With PET-OMAD-S (machine-learned potential), we obtain for BaPbS2 (R-3m) an average volume per atom of 28.9 Å³ per atom.

Calculations on SbNbSe₄ (Cmmm) with SevenNet-0 (machine-learned potential) yield a ΔHf of -0.37 eV atom⁻¹.

With CHGNet 0.3.0 (machine-learned potential), we obtain for Co (Fmmm) (remark: not the ground state) an average volume per atom of 11.0 Å³ per atom. When Co (Fm-3m) is measured, the volume is 11.13 Å³/atom (291 K, diffraction).

Calculations on Lu3C2I (P-3m1) with PET-OMAD-S (machine-learned potential) yield a modulus of rigidity (Hill average) of 65.24 GPa, a Young's modulus (Voigt–Reuss–Hill average) of 156.3 GPa, a single-crystal elastic constant C11 of 193.6 GPa, a single-crystal elastic constant C12 of 37.56 GPa, a single-crystal elastic constant C13 of 36.23 GPa and a single-crystal elastic constant C33 of 169.6 GPa.

Calculations on Ba2BiNbO6 (P4/mmm) (on the lattice of Pb2BiNbO6) with PBE yield a DOS within ~0.2 eV of EF of 0.118 states/eV per atom.

Calculations on NaLiNb₂O₆ (sodium lithium niobium oxide) (R3) with rev-vdW-DF2 yield a calculated Eg^dir of 3.221 eV.

Calculations on a two-dimensional crystal of PtHfSe₂Te₂ with LDA (remark: doubtful) yield an E_vac − E_CBM of 4.83 eV.

Calculations on SiGe₂N₄ (P2₁/m) (+1.5% biaxial strain in the (001) plane) with PBEsol yield an average volume per atom of 12.1 Å³ per atom.

Calculations on SnGe₄S₂Se₃ (R3m) with PBE yield a modulus of rigidity (Hill average) of 22.24 GPa, a Young's modulus (Voigt–Reuss–Hill average) of 55.21 GPa, a single-crystal elastic constant C11 of 92.54 GPa, a single-crystal elastic constant C12 of 24.88 GPa and a single-crystal elastic constant C13 of 22.40 GPa.

With PBE, we obtain for Ta₂NbN₃ (tantalum niobium nitride) (Imm2) (Imm2 order with 50% unlike pairs) (remark: doubtful: it includes the strain energy of another functional's geometry) a ΔHf of -1.14 eV atom⁻¹.

Calculations on ferrite (Fe) with optB86b-vdW yield a magnetization M of 2.13 μ_B/atom. In the lab, it shows a saturation moment per atom of 2.22 μB (ground state).

With GFN1-xTB (tight binding), we obtain for Al₂PAs (P-4m2) (+2% uniaxial strain along [110], other dimensions held) an elastic strain energy of 2.563 meV/atom and a stress along the uniaxial loading direction (positive for tension) of 1.888 GPa.

Calculations on LiNbS₂ (lithium niobium sulfide) (P-6m2) with LDA (remark: doubtful: it includes the strain energy of another functional's geometry) yield an energy relative to the P63/mmc ordering of 285.8 meV/atom.

With r²SCAN, we obtain for L12 Pd3Pt (Pm-3m) a DOS within ~0.2 eV of EF of 1.842 states/eV per atom and an average Fermi velocity of 2.757 10⁵ m/s.

Calculations on Pb2ZrTiO6 (I4mm) with PBEsol yield an average volume per atom of 13.3 Å³ per atom.

Calculations on Hf₂S₃Se (P3m1) with PBE+D3(BJ) yield an average volume per atom of 22.5 Å³ per atom.

Calculations on 3C-SiC (F-43m) (-1% uniaxial strain along [001]) with non-SCC DFTB (tight binding) yield an average volume per atom of 10.5 Å³ per atom. In the lab, unstrained SiC (F-43m) shows a volume of 10.35 Å³/atom (diffraction).

With PBEsol, we obtain for CuKH₂O₂ (C2) an average volume per atom of 13.8 Å³ per atom.

With PBE, we obtain for Ni₉Tl₅B₄ (nickel thallium boride) (P6/mmm) a magnetization M of 0.00 μ_B/atom.

Calculations on K5Sr2Bi3 (I4/mmm) (on the lattice of K5Sr2Sb3) with PBE0 yield a calculated Eg^dir of 1.161 eV.

Calculations on Ge5SiN8 (I-4) with LAK yield a CBM effective mass of 0.26 m₀.

With PET-OMat-S (machine-learned potential), we obtain for TaNb₄N₅ (tantalum niobium nitride) (Amm2) a bulk modulus of 321 GPa.

With PBEsol, we obtain for WO3 (P4/nmm) a lowest ω_opt(Γ) (< 0 if imaginary) of -157.1 cm⁻¹.

Calculations on ZrSc₂N₂S₂ (P-6m2) with PBE yield an average volume per atom of 17.1 Å³ per atom.

With optB88-vdW, we obtain for Pb₈S₃Se₅ (Pm) (+1.6% biaxial strain in the (001) plane, other dimensions held) a CBM effective mass of 0.14 m₀.

Calculations on HfTiS₄ (hafnium titanium sulfide) (I4₁/amd) with PBE yield a lowest ω_opt(Γ) (< 0 if imaginary) of -38.14 cm⁻¹.

Calculations on alpha-quartz SiO₂ (P3₂21) with r²SCAN (remark: doubtful: it includes the strain energy of another functional's geometry) yield an E − E(P212121) of -6.96 meV/atom.

With PBEsol, we obtain for delafossite InCuO₂ (+1.5% biaxial strain in the (11-20) plane) an out-of-plane strain ε⊥ for the (11-20) orientation of -1.486 %.

Calculations on alpha-quartz BeF₂ (P3₁21) with PBEsol yield a ΔHf of -3.26 eV atom⁻¹. Experimentally, it has a formation enthalpy of -1026.8 kJ/mol, or -3.5474 eV/atom (quartz type, 298 K).

With PBE, we obtain for ZrSiO4 (Cmmm) a lowest ω_opt(Γ) (< 0 if imaginary) of 144.4 cm⁻¹, an orientationally averaged electronic relative permittivity εr,∞ of 4.570 and a mean long-wavelength refractive index of 2.138. Experiment gives ZrSiO4 (zircon, I41/amd) an electronic permittivity of 3.84 (at optical frequencies, approximate) and a refractive index of 1.923 (white light).

Calculations on Nb6AlAs (Pm-3) (on the lattice of Nb6AlSb) with PBEsol yield a calculated energy gap of 0.00 eV.

Calculations on HfTi₂VS₈ (hafnium titanium vanadium sulfide) (Pmmm) (-2% biaxial strain in the (100) plane) with PBE yield an average volume per atom of 19.9 Å³ per atom.